Computed values

Q: What does r²SCAN+U give for AgFe4F14 in Pnnm, orthorhombic?
A: The calculated band gap is 0.62 eV.

Q: What does r²SCAN give for Mn2CoZn in P42/mnm, tetragonal?
A: The spin polarisation of a current along its best direction is 41 %, the largest altermagnetic splitting is 0.44 eV, the mean altermagnetic splitting is 0.049 eV and the lead of the best altermagnetic order over the best other is 48.1 meV per magnetic atom.

Task: estimate the r²SCAN result for Ca3IrO5 in Amm2, orthorhombic.
Answer: calculated band gap 0.00 eV

Task: estimate the r²SCAN result for SrAgAuGe in I4/mmm, tetragonal.
Answer: density 8.21 g/cm³, energy above competing phases 147 meV/atom, cohesive energy 3.41 eV/atom and states at Fermi level 0.26 per eV per atom

Task: estimate the r²SCAN result for Zr2SnO2 in I4/mmm, tetragonal.
Answer: bulk modulus 141 GPa

Q: What does r²SCAN give for Zr3MoN6 in P21?
A: The calculated band gap is 1.47 eV.

Q: What does r²SCAN give for Mn2Co4Ga in Pmmn?
A: The formation energy is -0.19 eV per atom.

Task: estimate the r²SCAN+rVV10 result for ZnS2 in P63/mmc.
Answer: step in the vacuum level across a free layer 0.00 eV

Q: What does r²SCAN give for the (10-2) NaCrP2S6 surface in P21/c, monoclinic?
A: The surface energy is 0.08 J/m².

Task: estimate the r²SCAN result for the (110) NiIr7 surface in Fm-3m, cubic.
Answer: work function 5.03 eV

Q: What does r²SCAN give for Ni2BeSi2 in P-3m1, trigonal?
A: The formation energy is -0.47 eV per atom.

Task: estimate the r²SCANh result for spinel cadmium gallium oxide in Fd-3m, cubic.
Answer: calculated least direct gap 3.35 eV, density 6.63 g/cm³ and energy above competing phases -13 meV/atom
In the lab, it shows a band gap of 3.5 eV (powder, diffuse reflectance) and a density of 6.62 g/cm³ (spinel, X-ray density).

Task: estimate the r²SCAN result for Hf2V3FeC2 in P4mm.
Answer: formation energy -0.48 eV per atom

Task: estimate the r²SCAN+rVV10 result for nickel ditelluride in R-3m, rhombohedral (remark: the crystal is unstable).
Answer: energy given off on taking up solid S 0.38 eV per S atom

Task: estimate the r²SCAN result for Zr2SiN4 in Pnma.
Answer: volume 12.2 Å³ per atom

Q: What does r²SCAN+rVV10 give for Au2VSb in C2/m?
A: The volume is 20.2 Å³ per atom.

Q: What does r²SCANh give for NdSc(BH4)6 in Fm-3 (remark: 4f levels left out)?
A: The calculated band gap is 5.17 eV.

Task: estimate the r²SCAN result for NbMn2AlC2 in P63/mmc.
Answer: shear modulus 118 GPa and Young's modulus 292 GPa

Q: What does r²SCAN give for Fe6Zn in C2/m, monoclinic?
A: The largest atomic moment is 2.78 μB, the magnetisation is 2.16 T, the size of the spin polarisation at Fermi level is 43 % and the lead of parallel spins over the best other order is 98 meV per magnetic atom.

Task: estimate the r²SCAN+rVV10 result for Bi2RuO5 in P1, triclinic.
Answer: density 8.95 g/cm³, energy above competing phases 45 meV/atom and cohesive energy 4.51 eV/atom

Q: What does r²SCAN give for Mn3Pt in P63/mmc?
A: The formation energy is -0.46 eV per atom.

Task: estimate the HSE result for pyrochlore gadolinium hafnate.
Answer: calculated least direct gap 5.04 eV and calculated band gap with spin-orbit coupling 4.97 eV

Q: What does r²SCAN give for MnOsB2 in P-6m2, hexagonal?
A: The volume is 9.9 Å³ per atom.

Q: What does r²SCAN give for the (001) SrCaScRuO6 surface in P21, monoclinic (remark: may be polar)?
A: The surface energy is 1.30 J/m².